{"formula": "Sr2Ni2ScO4Cl2F", "sg": "Cmcm", "xc": "r²SCAN+rVV10", "formation energy [eV/atom]": -2.75}
{"formula": "triclinic AlGa3In2As6", "sg": "P1", "xc": "r²SCAN+rVV10", "volume [Å³ per atom]": 24.2}
{"formula": "BaLuAgTe3", "sg": "Cmcm", "xc": "r²SCAN+rVV10", "shear elastic modulus [GPa]": 22, "Young's modulus E [GPa]": 57}
{"formula": "tetragonal ZnCs3F5", "sg": "I4/mcm", "xc": "a hybrid's calculation of manganese's light (HSE06 ΔSCF on r²SCAN+U's structure, scaled to measurement)", "E_em(Mn²⁺) [eV]": 1.99}